Simulation summary

HSE06+BSE predicts that C8H4N2 in P21/c (at 1.5 GPa) has a binding energy of the lowest Q = 0 exciton of 0.942 eV, a lowest bright exciton energy of 3.122 eV and a n_BSE(589 nm) of 2.024. DFT-PBEsol gives WRu2Ni3Al4 in P4mm (+1% uniaxial strain along [110]) a DOS near E_F (about ±0.2 eV) of 0.616 states/eV per atom and a stress along the uniaxial loading direction (positive for tension) of 2.556 GPa. DFT-r2SCAN predicts that bilayer nickelate La326 has a lattice parameter a of 3.931 Å, a lattice parameter c of 19.55 Å, a theoretical density of 6.928 g/cm3 and a nearest-neighbor distance averaged over all atoms of 2.161 Å. In experiments on it, a = 3.969, c = 19.315 Å (298 K, diffraction). optB86b-vdW gives Cu3IrTa4 in Pmmm, orthorhombic (under uniaxial strain of +2.25% in the [010] direction) a DOS near E_F (about ±0.2 eV) of 0.742 states/eV per atom. r²SCAN+rVV10 predicts that La4NiO8 in Cmmm has a calculated minimum direct energy gap of 1.033 eV. PET-OMat-S (machine-learned potential) predicts that NiMn2PdPt2Fe2 in C2/m, monoclinic has a formation enthalpy of -0.16 eV/atom. DFT-r2SCAN gives Sn2Pb3Se2Te3 in Imm2 a CBM effective mass of 0.13 m_0. DFT-r2SCAN gives Ir4Fe11Mn in Pm-3m, cubic (biaxially strained by +0.8% in the (001) plane) a theoretical density of 11.54 g/cm3, a nearest-neighbor distance averaged over all atoms of 2.548 Å, a shortest Ir–neighbor distance in the first coordination shell of 2.534 Å, a d_max from Ir to its first coordination shell of 2.573 Å and a strain along the (001) plane normal of -0.983 %. DFT-HSE06 predicts that Bi2PbS4 in R-3m, rhombohedral has a calculated bandgap energy of 1.36 eV. DFT-HSE06 predicts that LiGe6 in Cmcm, orthorhombic has a formation enthalpy of 0.08 eV/atom. DFT-PBEsol gives Ga2La in P6/mmm, hexagonal a theoretical density of 6.672 g/cm3, a nearest-neighbor distance averaged over all atoms of 2.745 Å, a lattice parameter a of 4.274 Å, a lattice parameter c of 4.380 Å and a mean La-site bond distance (CN = 12) of 3.299 Å. In the lab, Ga2La (P6/mmm) shows a = 4.309, c = 4.425 Å (293 K, diffraction). rVV10 predicts that C4Br6 in C2/m, monoclinic has a softest optical mode frequency at q = 0 (negative if unstable) of -26.13 1/cm. PET-MAD-S 1.6 (machine-learned potential) predicts that Hf4B2GeZn in P-6m2, hexagonal has a VRH shear modulus G of 55.84 GPa, a Young's modulus (Voigt–Reuss–Hill average) of 143.0 GPa, a single-crystal elastic constant C11 of 182.0 GPa, a single-crystal elastic constant C12 of 69.17 GPa, a single-crystal elastic constant C13 of 75.92 GPa and a single-crystal elastic constant C33 of 171.8 GPa. DFT-r2SCAN gives MoRaF6 in R-3m, rhombohedral (biaxially strained by -1% in the (11-20) plane) a cell volume per atom of 15.6 Å^3/atom. PET-OMat-S (machine-learned potential) gives CoPt2Ni9 in P-3m1 a cell volume per atom of 11.7 Å^3/atom. TASK gives HfWS4 in P-6m2, hexagonal (same cell size and shape as WMoS4) a calculated bandgap energy of 0.00 eV. PET-OMat-S (machine-learned potential) gives PdGaZn2Zr8 in P422, tetragonal (remark: without LO-TO splitting) a maximum zone-center phonon frequency (no LO-TO splitting) of 246 1/cm. MACE-MPA-0 (machine-learned potential) gives La2Rh4CoAs3 in P-4m2 a single-crystal elastic constant C44 of 45.17 GPa, a ν (Hill average) of 0.362, a polycrystalline longitudinal sound velocity of 4.634 km/s, a S-wave velocity of the polycrystalline material of 2.156 km/s and a Debye temperature (elastic) of 274.2 K. DFT-r2SCAN gives PdNiCo2 in P21/m, monoclinic a formation enthalpy of 0.05 eV/atom. rVV10 gives C4H6Se4 in P21/c, monoclinic (remark: doubtful: the cells may differ in a second way, such as a distortion that only some of them made, so their differences needn't come from the stated change) a bulk modulus of 19 GPa. PET-OMat-S (machine-learned potential) predicts that RuAgCo in P3m1 has a softest optical mode frequency at q = 0 (negative if unstable) of 48.65 1/cm. rev-vdW-DF2 predicts that Pd3Ni3Ta2Mg4 in P4/mmm, tetragonal (same cell size and shape as Mg4Ta2Pd3Pt3) has a calculated bandgap energy of 0.00 eV. DFT-PBEsol predicts that Ga4NiCo2Ir in R-3m, rhombohedral has a softest optical mode frequency at q = 0 (negative if unstable) of 79.74 1/cm. DFT (LDA) predicts that PbSnCa2AsP in P4mm, tetragonal (biaxially strained by +3% in the (001) plane) has a DOS near E_F (about ±0.2 eV) of 0.266 states/eV per atom. DFT-HSE06 predicts that ordered PbS0.25Te0.75 in R-3m, rhombohedral has a calculated bandgap energy of 0.83 eV. GLLB-SC gives SnCdK2I6 in R3, rhombohedral (biaxially strained by -1% in the (0001) plane) a calculated bandgap energy of 1.97 eV. DFT-r2SCAN predicts that Co9Zr2Hf in R-3m, rhombohedral has a DOS near E_F (about ±0.4 eV) of 1.390 states/eV per atom. DFT-PBEsol gives Ag2PbSnO4 in P-6m2 (remark: doubtful: the gap is so narrow that the bands may be crossed or inverted) a calculated minimum direct energy gap of 0.332 eV. GW (G₀W₀@HSE06) predicts that CuAu-ordered CuInS2 in P-4m2 (+0.8% biaxial strain in the (001) plane) has a calculated bandgap energy of 0.98 eV. Measurements on unstrained CuInS2 (I-42d) find a band gap of 1.5 eV (optical absorption and thermoreflectance). HSE06+D3 gives C10H8FNO2S in P-1, triclinic a calculated bandgap energy of 5.17 eV. rev-vdW-DF2 predicts that TiSn2Se5S in Cm, monoclinic has a DOS near E_F (about ±0.2 eV) of 0.308 states/eV per atom. DFT-r2SCAN gives InPd6V in P4/mmm, tetragonal a formation enthalpy of -0.40 eV/atom.